DFT results

compound  space group  system  theory  remark  result  experimental value
Cr3WSb8  P422  biaxially strained by -1.2% in the (110) plane  optPBE-vdW  -  average DOS within approximately ±0.4 eV of the Fermi level 0.651 states/eV per atom; spin polarization near the Fermi level 30.25 %; largest atomic spin magnetic moment 2.942 μB; strain energy 3.494 meV per atom; direction-averaged in-plane stress σ_ip (positive for tension) -2.166 GPa  -
B2NP  R3m  biaxially strained by +4.5% in the (10-10) plane  r2SCAN  -  strain energy 57.17 meV per atom; direction-averaged in-plane stress σ_ip (positive for tension) 21.45 GPa  -
ScPtPdIn  F-43m  biaxially strained by -2.4% in the (111) plane  mBEEF  -  volume 16.8 Å^3/atom  -
Rb2MgO2  Ibam  -  PBEsol  -  electron effective mass m* 0.33 m_0  -
Ca2AlBiO6  I4/m  -  r2SCAN  -  enthalpy of formation -2.50 eV atom⁻¹  -
ordered ZnSi0.5Ge0.5Sb2  I-4  -  PET-MAD-S 1.6 (machine-learned potential)  -  aggregate shear-wave velocity V_S 2.315 km s⁻¹; Θ_D (elastic) 252.7 K  -
MgZnSnO4  Imma  -  r2SCAN+D3(BJ)  -  ⟨ε_∞⟩ 3.659; orientationally averaged refractive index in the long-wavelength limit 1.913  -
In3SeS  P2/m  -  PBEsol  -  average DOS within approximately ±0.4 eV of the Fermi level 0.260 states/eV per atom; highest phonon frequency at q = 0 for the cell used in the calculation 198.9 cm-1; energy of mixing ΔE_mix (reference states: In3Se2 and In3S2, both in space group R-3m) 4.634 meV per atom  -
InPS4  I-4  uniaxially strained by +0.5% along [001]  GLLB-SC  -  computed E_g 4.13 eV  unstrained InPS4 (I-4): band gap = 3.44 eV
Lu  P63/mmc  -  PET-OMat-S (machine-learned potential)  -  volume 29.5 Å^3/atom  volume = 29.69 Å³/atom (diffraction)
Ti2MoAlN2  Imm2  under 16 GPa pressure  r2SCAN  -  computed E_g 0.00 eV  -
LiLaNCl  R3m  -  PET-OMAD-S+D3(BJ) (machine-learned potential)  -  enthalpy of formation -1.51 eV atom⁻¹  -
Cs2TiBr5I  I4mm  -0.5% biaxial strain in the (110) plane  r2SCAN  -  lowest optical phonon frequency at Γ (imaginary shown as negative) 29.96 cm-1; ⟨ε_∞⟩ 3.767; orientationally averaged refractive index in the long-wavelength limit 1.941  -
Sr2AuNi2  Immm  -  PBEsol  -  isotropic aggregate V_P 3.661 km s⁻¹; aggregate shear-wave velocity V_S 1.913 km s⁻¹; Θ_D (elastic) 230.9 K  -
In2SnF4  I4/mmm  -  rVV10  -  unit-cell parameter a 4.106 Å; c 15.91 Å; ρ 5.254 g/cm^3; average nearest-neighbor distance 2.487 Å  -
W2P  I4/mcm  same cell size and shape as W2B  PBEsol  -  computed E_g 0.00 eV  -
NiIn2  Fm-3m  -  PBEsol+DMFT  -  maximum PM-phase persistent d-shell moment 0.040 μB; largest equal-time local magnetic moment of any d shell 0.944 μB; quasiparticle mass renormalization 1.149  -
ordered Cd0.25Zn0.75Se0.5Te0.5  Pm  biaxially strained by -1.2% in the (010) plane  Stillinger-Weber (force field)  -  lowest optical phonon frequency at Γ (imaginary shown as negative) 70.30 cm-1  -
La2IrTe  R-3m  -  HSE03  -  incompressibility 67 GPa  -
Sr3Y2Ag2O5Se2  I4/mmm  -  PBEsol  doubtful  ⟨ε_∞⟩ 5.888; orientationally averaged refractive index in the long-wavelength limit 2.426  -
TiAlC2  P4/mmm  -  LDA  -  Θ_D (elastic) 813.0 K  -
BiCuO4  Cmmm  -  PET-OMat-S (machine-learned potential)  without LO-TO splitting  highest phonon wavenumber at q = 0 (without LO–TO splitting) 541 cm-1  -
Mg2Cd4S3Se3  Cm  same cell size and shape as Mg2Pb4S3Se3  r2SCAN  without LO-TO splitting  highest phonon wavenumber at q = 0 (without LO–TO splitting) 306 cm-1  -
Ga3BP4  P-4m2  -  LDA  without LO-TO splitting  highest phonon wavenumber at q = 0 (without LO–TO splitting) 637 cm-1  -